Benchmark for LaSiBO5 (P3121)

Volume. Calculations give 11.46 Å³/atom with r²SCAN. In the lab it is 11.43 Å³/atom (diffraction).